First-principles data

Task: estimate the MACE-MPA-0 (machine-learned potential) result for Mg6Se5S (P-62m, hexagonal).
Answer: volume 20.6 Å3/atom

Task: estimate the SevenNet-l3i5 (machine-learned potential) result for the Mg-In compound MgIn3 (Pm-3m, cubic).
Answer: volume 25.5 Å3/atom

Q: What does PET-MAD-S 1.6 (machine-learned potential) give for Pb2MgZnS4 (lead magnesium zinc sulfide) (Pm, monoclinic)?
A: The volume is 27.4 Å3/atom.

Task: estimate the PET-OMat-S (machine-learned potential) result for the Ni-Co-Cu compound Ni2Co5Cu (Cmmm, orthorhombic).
Answer: volume 11.0 Å3/atom

Task: estimate the SOGGA result for the Cu-Ag compound Cu4Ag (I4/m, tetragonal).
Answer: volume 12.3 Å3/atom

Q: What does rev-vdW-DF2 give for copper(I) orthovanadate (P-3m1, trigonal)?
A: The volume is 12.5 Å3/atom.

Task: estimate the r2SCAN meta-GGA result for La5BiSe4 (I4/m).
Answer: volume 30.1 Å3/atom

Task: estimate the HISS+SOC result for the Ag-Al compound AgAl (P213, cubic).
Answer: volume 16.8 Å3/atom
Measurements on AgAl (R-3m) find a volume of 17.18 Å³/atom (diffraction).